Simulation summary

| Formula | Space group | Case | Method | Remark | Result | lab value |
|---|---|---|---|---|---|---|
| ordered Ga₀.₅Al₀.₅N | Ima2, #46 | - | GGA-PBE | - | mass density 4.623 g cm⁻³; average nearest-neighbor distance 1.918 angstrom; a-axis length 6.326 angstrom; b-axis length 6.326 angstrom; c 8.955 angstrom | - |
| GeSi₅ | C2/m, #12 | -1.5% strain along the [001] axis, no transverse cell relaxation | GGA-PBEsol | - | strain energy 3.028 meV per atom; longitudinal stress in uniaxial tension (+) or compression (−) -3.160 GPa | - |
| Co₄HfZrSi₄ | C2/m, #12 | +0.75% axial strain in the [001] direction | GGA-PBE | - | a-axis length 10.36 angstrom; b-axis length 3.732 angstrom; c 7.537 angstrom; mass density 7.562 g cm⁻³; average nearest-neighbor distance 2.375 angstrom; shortest Si–neighbor distance in the first coordination shell 2.241 angstrom | - |
| Cu3Au-type Au₃Pd | - | - | PET-OMAD-S (machine-learned potential) | - | polycrystalline longitudinal elastic wave velocity vl 3.485 km s⁻¹; vt (polycrystal) 1.371 km s⁻¹; Debye temperature (elastic) 182.7 K | - |
| Ni₄Ag₅Sn₃ | P3m1, #156 | - | PET-OMat-S (machine-learned potential) | - | atomic volume 16.4 Å^3/atom | - |
| Mg₂LaNi₉ | R3̄m, #166 | under biaxial strain of -1% in the (0001) plane | optB88-vdW | doubtful | magnetic moment 0.12 μB/atom | - |
| InGaAl₂O₆ | R3, #146 | - | GGA-PBEsol | - | electron band mass 0.29 m_e | - |
| Ba₆GeSnO₂ | P4/mmm, #123 | - | HSE | - | computed energy gap 0.00 eV | - |
| GaAs | - | sheet | GGA-PBEsol | doubtful | WF 5.24 eV | - |
| LaCoO2Se | Pmm2 | - | GGA-PBEsol | - | atomic volume 15.5 Å^3/atom | - |
| LaLuAl2O6 | R32 | +2.4% biaxial strain in the (0001) plane | r²SCAN | - | ε⊥ (normal to the (0001) plane) -1.083 % | - |
| Hf2Zr2C3N | R-3m | - | PET-OMat-S (machine-learned potential) | - | atomic volume 12.6 Å^3/atom | - |
| Sr2TiNbO6 | P4/mmm | - | MACE-MPA-0 (machine-learned potential) | - | K0 173 GPa | - |
| tetragonal BaTiO₃ | - | - | HSEsol | - | computed energy gap 3.16 eV | band gap = 3.3 eV (perovskite, approximate) |
| RuGa | Pm-3m | on the lattice of RuSi | r²SCAN | - | K0 340 GPa | - |
| ordered Sn₀.₁₈₇₅Si₀.₃₁₂₅Ge₀.₅ | Cm, #8 | Cm ordering, 50% unlike pairs | GFN1-xTB (tight binding) | - | Debye temperature (elastic) 305.4 K | - |
| Ga₂ScAlO₆ | P1, #1 | under biaxial strain of +0.5% in the (100) plane | GGA-PBEsol | - | strain energy 0.365 meV per atom; average in-plane normal stress (+ tensile, − compressive) 1.036 GPa | - |
| LiAgTa₂O₆ | R32, #155 | - | HSE06@PBE | - | computed direct band gap 3.946 eV | - |
| Li₂AgAlN₂ | Pmn2₁, #31 | at 6 gigapascals | PET-OMat-S (machine-learned potential) | - | atomic volume 10.1 Å^3/atom | - |
| Zn2SeTe | P3m1 | - | Stillinger-Weber (force field) | - | atomic volume 25.6 Å^3/atom | - |
| wurtzite GaN | P63mc | - | GGA-PBE | without LO-TO splitting | highest phonon wavenumber at q = 0 (without LO–TO splitting) 653 1/cm | highest zone-centre phonon = 692 cm⁻¹ (300 K, inelastic x-ray scattering) |
| 8H-SiC | - | under biaxial strain of +1.6% in the (101̄0) plane | GFN1-xTB (tight binding) | - | direction-averaged hole mass mh (harmonic mean) 0.981 m_e | unstrained SiC (4H, P63mc): hole mass = 1 m_e (300 K) |
| CrVO₄ | Cmmm, #65 | initially P2/m | HSE | - | magnetic moment 0.50 μB/atom | - |
| Li₇BiO₆ | R3, #146 | - | MACE-MPA-0 (machine-learned potential) | - | atomic volume 10.3 Å^3/atom | - |